La₂ZnO₄ [Cmce, No. 64] was studied in HSE06, where its calculated band gap equals 3.29 eV.
NbS₃-V [P2₁/m, No. 11] was studied in PBE, where its energy of formation equals -0.78 eV/atom.
The (10-11) surface of LaPt2B [P6222] was studied in r2SCAN, where its surface energy equals 1.41 J/m2.
Within r2SCAN, ZrSiSe [P4/nmm, No. 129] is found to have a volume of 18.8 Å³/atom. When it is measured, the volume is 18.30 Å³/atom (diffraction).
Ba₅Ta₂O₁₀ [C2/m, No. 12] was studied in r2SCAN, where its net moment equals 0.00 μB/atom.
Within rev-vdW-DF2, the (110) face of K₄OBr₂ [I4/mmm, No. 139] is found to have a surface energy of 0.26 J/m2.
PtPb₃ [Cmcm, No. 63] was studied in r2SCAN, where its density equals 12.62 g/cm³, its energy above competing phases equals 26 meV/atom, its cohesive energy equals 3.70 eV/atom and its states at Fermi level equals 0.43 per eV per atom.
Within r2SCAN+rVV10, TlScS₂ [P3m1, No. 156] is found to have a volume of 24.7 Å³/atom.
The (001) face of Ni₂Cu₂Al [I4/mmm, No. 139] was studied in RPBE, where its adsorption energy of H by RPBE equals 0.06 eV, its adsorption energy of CO by RPBE equals -0.60 eV and its adsorption energy of H less that of CO by RPBE equals 0.66 eV.
Within r2SCAN+U, scaled to measurement, TlMgCl3 [Pnma] is found to have an energy of Mn²⁺'s emission from r2SCAN+U of 2.13 eV.
Si: silicon with 1 As added and 3 Si removed, in charge state −1, structure c128ca was studied in our DFT code (PBEsol), where its energy from the start equals -0.04 eV.
Interstitial H in defect chalcopyrite CdGa2S4 [I-4] was studied in the study of a defect (r2SCAN, against HSE06's band edges), where its defect's formation energy in mid-gap, under the growth that favours it equals 1.03 eV.
zeolitic SiGeO₄ (framework type ITW, 1 bridging NH units) was studied in our DFT code (rVV10), where its stiffness under even strain equals 12.9 GPa, its static permittivity equals 4.43 and its density equals 2.60 g/cm³.
magnesium-doped InP with a dopant concentration of 10^17.05 cm⁻³, annealed at 600 °C after growth at 800 °C, an anion share of 0.7 and a hydrogen partial pressure of 10^−4 bar was studied in HSE (33% exact exchange) defect and phase energies in mass action, where its supersaturation equals -0.499 eV.
Within HSE06 with charged-cell correction, niobium-doped WS₂ with a dopant concentration of 10^20.7 cm⁻³, annealed at 600 °C after growth at 1100 °C, an anion share of 1 and a hydrogen partial pressure of 10^−4 bar (remark: hydrogen from H2 or its compound with the anion, whichever gives it the lower chemical potential) is found to have an acceptor level of 0.177 eV.
Fe4RuSi5 [P4/mmm] was studied in r2SCAN, where its net moment equals 0.00 μB/atom.
Within r2SCAN, the (100) surface of PdAsSe [P213] is found to have a work function of 5.04 eV.
Within the learned potential PET-MAD (on structures that it relaxed and DFT didn't), Sr₄Al₆O₁₂Te [I4̄3m, No. 217] (ion: Cu, by: interstitial) is found to have a migration barrier for interstitial Cu, by a learned potential of 1.63 eV and a migration barrier for interstitial Cu in all three directions, by a learned potential of 1.63 eV.
The (102) surface of CuKrAt [P4/nmm] was studied in r2SCAN+D4, where its surface energy equals 0.06 J/m2.
Na₂Cd(CO₃)₂ [R3̄, No. 148] was studied in r2SCAN, where its energy of formation equals -1.71 eV/atom.
Pt3Sn/Ir(111) at +1.5% strain, 110 °C was studied in VASP (RPBE), where its lowest exchange energy with the second layer equals 0.71 eV, its M-CO stretch of atop CO equals 474 cm⁻¹ and its C-O stretch of atop CO equals 2070 cm⁻¹.
EuBeAsF [R3̄m, No. 166] was studied in r2SCAN, where its density equals 5.99 g/cm³, its energy above competing phases equals 43 meV/atom and its cohesive energy equals 4.42 eV/atom.
Within r2SCAN+U, Sr2CeO4 [Pbam] is found to have a volume of 16.4 Å³/atom.
V₃AsN [Cmcm, No. 63] was studied in PBEsol, where its calculated band gap equals 0.00 eV. When V3AsN (Cmcm) is measured, the band gap is 0 eV (filled Re3B type, a metal, no gap).
RaPtP [P2₁3, No. 198] was studied in r2SCAN, where its net moment equals 0.00 μB/atom.
Zn in GaN was studied in HSE06 configuration-coordinate curves (equal parabolas), with PBE+U band edges corrected to HSE06, where its barrier to hole capture equals 0.113 eV.
Within r2SCAN, NpBi₂ [P2₁/m, No. 11] is found to have a largest atomic moment of 3.97 μB, a magnetisation of 0.00 T, a size of the spin polarisation at Fermi level of 0.0 % and a lead of parallel spins over the best other order of -5 meV per magnetic atom.
Within GW (G₀W₀@r2SCAN), HgTh(AsO₄)₂ [I4̄, No. 82] (start: r²SCAN) is found to have a calculated band gap of 4.29 eV.
Within r2SCAN, Cs₃Cu₈Se₆ [C2/m, No. 12] is found to have an energy of formation of -0.56 eV/atom.
Within r2SCAN, nisbite (NiSb₂) is found to have a volume of 21.1 Å³/atom. As measured, NiSb2 (Pnnm) has a volume of 19.00 Å³/atom (diffraction).
Gd₂Ni₂In [Cmmm, No. 65] was studied in r2SCAN, where its energy of formation equals -0.48 eV/atom.
The (110) face of Tl₃PaS₄ [I4̄3m, No. 217] was studied in r2SCAN+rVV10, where its semilocal ionisation energy equals 5.28 eV and its semilocal electron affinity equals 4.32 eV.